Computed values

r²SCAN predicts that Na3MoO3F3 (R3) has a computed VBM–CBM gap of 4.43 eV.
r2SCAN+D3(BJ) predicts that CdSnO3 (P21/m) (remark: without LO-TO splitting) has an ω_max(Γ) of 689 cm^-1.
GGA-PBEsol gives cubic BP (biaxially strained by -2% in the (110) plane) a volume per atom of 11.2 Å^3/atom. As measured, unstrained BP (F-43m) has a volume of 11.68 Å³/atom (diffraction).
r²SCAN gives La2NiSn3 (Pmm2) a volume per atom of 27.1 Å^3/atom.
TASK gives ZrSn2S2Se4 (P3m1) ([0001] axis strained uniaxially by +1.2%) a computed direct gap Eg,dir of 1.623 eV.
optB86b-vdW predicts that ZrIn2Ga (P4/mmm) has a computed VBM–CBM gap of 0.00 eV.
HSE predicts that MgGa2SiN4 (I-42m) (biaxially strained by -1.5% in the (001) plane) has a computed VBM–CBM gap of 4.36 eV.
HSE predicts that MnPt5 (Cmmm) (biaxially strained by +2% in the (010) plane) has a net magnetization of 1.02 μ_B/atom.
HSEsol predicts that CrCu8 (I4/mmm) has a computed VBM–CBM gap of 0.00 eV.
AM05 predicts that Ba2STe (R3m) has a computed VBM–CBM gap of 1.91 eV.
LC-ωPBE gives pirquitasite (Ag2ZnSnS4) (I-4) (P = 2 GPa) a volume per atom of 21.8 Å^3/atom.
DSH predicts that HfPbO4 (Cmmm) has a computed VBM–CBM gap of 3.19 eV.
r²SCAN gives IrPtCuAl (F-43m) a room-temperature resistivity of 5.2 micro-ohm cm.
PET-OMAD-S (machine-learned potential) gives Ca2Zn2SiGa (P-6m2) a lowest zone-center optical phonon frequency (negative if imaginary) of 37.17 cm^-1.
TPSS predicts that ScNiGa (P63/mmc) has a computed VBM–CBM gap of 0.00 eV.
HSE gives Ba2CuZn (R3m) (at 1.5 GPa) a density of states within about 0.2 eV of the Fermi energy of 0.750 states/eV per atom and a Fermi velocity averaged over the Fermi surface of 4.291 10⁵ m/s.
SCAN predicts that NiSn (P63/mmc) has a density of states within about 0.2 eV of the Fermi energy of 0.492 states/eV per atom and a Fermi velocity averaged over the Fermi surface of 7.321 10⁵ m/s.
HSE gives Al4GaN5 (Immm) a computed VBM–CBM gap of 4.61 eV.
GGA-PBEsol predicts that Pb3HgSn2S6 (C2/m) has a volume per atom of 24.6 Å^3/atom.
LDA predicts that cubic perovskite RbCaBr3 (remark: without LO-TO splitting) has an ω_max(Γ) of 240 cm^-1.
r²SCAN predicts that Mo4ZrN4 (I4/m) has a computed VBM–CBM gap of 0.00 eV.
GGA-PBEsol predicts that GeGa2O4 (Ama2) (+2% biaxial strain in the (010) plane) has a computed VBM–CBM gap of 3.15 eV.
HSE predicts that Mg3TaPd4 (P4/mmm) (on the lattice of Mg3HfPd4) has a computed VBM–CBM gap of 0.00 eV.
r2SCAN+SOC predicts that GaAl3N3Sb (Cm) (remark: doubtful) has a density of states within about 0.2 eV of the Fermi energy of 0.344 states/eV per atom.
GGA-PBEsol gives BaAgBiSeS2 (Pm) an average electron effective mass of 0.33 m_0.
r²SCAN gives Mo3WO6 (R3) a highest Γ-point phonon frequency of the simulation cell of 723.8 cm^-1 and a ΔH_mix relative to Mo2O3 (R-3c) and W2O3 (R-3c) of -7.803 meV/atom.
sX-LDA predicts that KHI2 (I4/mcm) has an average electron effective mass of 0.76 m_0.
GGA-PBEsol predicts that SrW2O6 (C2/m) has a volume per atom of 13.9 Å^3/atom.
r²SCAN predicts that Hg5Se4Te (R3m) has a lowest zone-center optical phonon frequency (negative if imaginary) of 14.87 cm^-1.
rVV10 gives TiPtSSe3 (Pm) (biaxially strained by +1.5% in the (100) plane) (remark: without LO-TO splitting) an ω_max(Γ) of 389 cm^-1.
optB88-vdW gives RhPtAl2 (Pmmm) a formation enthalpy of -1.00 eV/atom.
HSE predicts that Li4OBrI (I4mm) has a computed direct gap Eg,dir of 5.575 eV.